DFT results

[PET-OMat-S+D3(BJ) (machine-learned potential)] triclinic In₃ZnAsTe₄ in No. 1: K_0 = 32 GPa
[revM11] 1T-stannic selenide in No. 164, +4.5% uniaxial strain along [11-20], other dimensions held: calculated bandgap = 5.1 eV [measured: unstrained SnSe2 (P-3m1): band gap 1.0 eV]
[CAM-B3LYP] rhombohedral ZnBiAsO in No. 166: calculated direct band gap = 3.629 eV
[HSE] B2 RuAl in Pm-3m, -4.5% uniaxial strain along [111], other dimensions held: calculated bandgap = 0.0 eV [measured: unstrained RuAl (Pm-3m): band gap 0 eV (metallic, no gap)]
[vdW-DF3-opt1] tetragonal PdMoHf₄ in No. 123: density of states within about 0.2 eV of the Fermi energy = 1.230 states/eV per atom
[GGA-PBEsol] Mo2SnC in P-6m2: K_0 = 209 GPa
[GGA-PBEsol] Ta5ZrCN2 in P3m1: stiffness matrix element C33 = 466.9 GPa, stiffness matrix element C44 = 122.7 GPa, Hill-averaged Poisson ratio = 0.285, polycrystalline P-wave velocity = 5.609 km s⁻¹, polycrystalline transverse sound velocity = 3.074 km s⁻¹, Debye temperature derived from elastic moduli = 426.2 K
[HSE] B3 magnesium selenide, -1.2% biaxial strain in the (111) plane: calculated bandgap = 3.7 eV [measured: unstrained MgSe (zinc blende, F-43m): band gap 4.05 eV (300 K)]
[r2SCAN+D3(BJ)-ATM] tetragonal silver tetraiodocadmate (Ag₂CdI₄) in No. 111: electron effective mass = 0.26 mₑ
[PET-OMat-S+D3(BJ) (machine-learned potential)] SnPtS4 in P-3m1, +1.5% uniaxial strain along [1-100]: energy difference ΔE with respect to the unstrained lattice = 1.818 meV/atom, applied uniaxial stress (σ > 0 for tension) = 1.979 GPa
[optB86b-vdW] tetragonal Sr₂LiNTe in No. 123 (remark: doubtful: it includes the strain energy of another functional's geometry): enthalpy of formation = -1.1 eV/atom
[GGA-PBEsol] rhombohedral Zn₂Cd₂MgO₅ in No. 160, +2% biaxial strain in the (10-10) plane, other dimensions held: lowest ω_opt(Γ) (< 0 if imaginary) = 38.36 cm^-1
[r²SCAN] tetragonal YLa₃O₄F₄ in No. 107: enthalpy of formation = -4.2 eV/atom
[optPBE-vdW] layered lithium niobite, +1% uniaxial strain along [11-20]: energy difference ΔE with respect to the unstrained lattice = 1.030 meV/atom, applied uniaxial stress (σ > 0 for tension) = 3.689 GPa
[PET-OMat-S (machine-learned potential)] trigonal V₂TaSiC₄ in No. 156, -2% biaxial strain in the (10-10) plane (remark: without LO-TO splitting): maximum zone-center phonon frequency (no LO-TO splitting) = 753 cm^-1
[PET-OMat-S (machine-learned potential)] monoclinic ZnHgCdS₃ in No. 8: modulus of rigidity (Hill average) = 21.44 GPa, VRH Young's modulus = 57.10 GPa, Hill-averaged Poisson ratio = 0.332, polycrystalline P-wave velocity = 3.962 km s⁻¹, polycrystalline transverse sound velocity = 1.989 km s⁻¹, Debye temperature derived from elastic moduli = 229.5 K
[r2SCAN+SOC] tetragonal Ga₅IrTa in No. 123: enthalpy of formation = -0.2 eV/atom
[SevenNet-0 (machine-learned potential)] Cr2AlB in P63/mmc, -1.6% uniaxial strain along [11-20] (remark: without LO-TO splitting): maximum zone-center phonon frequency (no LO-TO splitting) = 883 cm^-1
[HSE] monoclinic Ga₂TaF₈ in No. 12: calculated bandgap = 0.0 eV
[SevenNet-0 (machine-learned potential)] tetragonal Rh₂Ti₂AsP in No. 115: lowest ω_opt(Γ) (< 0 if imaginary) = 53.01 cm^-1
[PET-OMAD-S (machine-learned potential)] orthorhombic Ti₂PbCaO₆ in No. 38: modulus of rigidity (Hill average) = 43.96 GPa, VRH Young's modulus = 111.9 GPa, Hill-averaged Poisson ratio = 0.273, polycrystalline P-wave velocity = 4.888 km s⁻¹, polycrystalline transverse sound velocity = 2.732 km s⁻¹, Debye temperature derived from elastic moduli = 391.4 K
[r2SCAN+rVV10] tetragonal GaCo₂Y₃ in No. 123, -2.25% biaxial strain in the (001) plane, other dimensions held: density of states within about 0.2 eV of the Fermi energy = 0.483 states/eV per atom, spin polarisation near the Fermi level = -3.86 %, maximum atom-resolved spin moment = 1.442 μ_B
[r²SCAN] tetragonal W₃Nb₂Al in No. 123: crystal density = 12.90 g cm⁻³, mean NN distance = 2.756 Å, cell parameter a = 3.313 Å, lattice parameter c = 8.968 Å, avg. NN distance at the Al site (8 neighbors) = 2.702 Å
[GGA-PBEsol] hexagonal Zn₄AuHf in No. 191: density of states within about 0.2 eV of the Fermi energy = 0.356 states/eV per atom, modulus of rigidity (Hill average) = 49.55 GPa, VRH Young's modulus = 131.3 GPa, stiffness matrix element C11 = 216.9 GPa, stiffness matrix element C12 = 80.84 GPa, stiffness matrix element C13 = 81.15 GPa
[GGA-PBEsol] tetragonal Al₅PtTi in No. 123: lowest ω_opt(Γ) (< 0 if imaginary) = 127.9 cm^-1, ab-plane electron-phonon resistivity at room temperature = 24.25 μΩ cm, phonon-induced electrical resistivity in the c direction at room temperature = 43.99 μΩ cm, electron-phonon mass enhancement parameter λ = 0.482, electronic MFP λ_e (T = 300 K) = 5.588 nm
[r2SCAN+D3(BJ)] anticotunnite dilithium sulfide, -1.5% biaxial strain in the (100) plane: lowest ω_opt(Γ) (< 0 if imaginary) = 104.8 cm^-1, orientationally averaged electronic relative permittivity ε_r,∞ = 4.160, zero-frequency electronic refractive index (directional average) = 2.039
[r²SCAN] tetragonal Ga₅RuY in No. 123: ab-plane electron-phonon resistivity at room temperature = 19.77 μΩ cm, phonon-induced electrical resistivity in the c direction at room temperature = 23.17 μΩ cm, electron-phonon mass enhancement parameter λ = 0.432, electronic MFP λ_e (T = 300 K) = 7.485 nm
[r²SCAN] C49 hafnium digermanide, +0.75% biaxial strain in the (001) plane: lowest ω_opt(Γ) (< 0 if imaginary) = 74.31 cm^-1
[GGA-PBEsol] rhombohedral Ga₅InBSb₇ in No. 160: modulus of rigidity (Hill average) = 29.29 GPa, VRH Young's modulus = 74.21 GPa, stiffness matrix element C11 = 92.15 GPa, stiffness matrix element C12 = 34.50 GPa, stiffness matrix element C13 = 28.37 GPa, stiffness matrix element C33 = 111.6 GPa
[PET-OMat-S (machine-learned potential)] Pd5In in R32: stiffness matrix element C44 = 30.90 GPa, Hill-averaged Poisson ratio = 0.375, polycrystalline P-wave velocity = 4.220 km s⁻¹, polycrystalline transverse sound velocity = 1.890 km s⁻¹, Debye temperature derived from elastic moduli = 251.3 K
[MACE-MPA-0 (machine-learned potential)] tetragonal CuNiCaSi₂ in No. 119 (remark: without LO-TO splitting): maximum zone-center phonon frequency (no LO-TO splitting) = 338 cm^-1
[PET-OMat-S (machine-learned potential)] Ba2LuSbO6 in Fm-3m: volume per atom = 15 Å³ per atom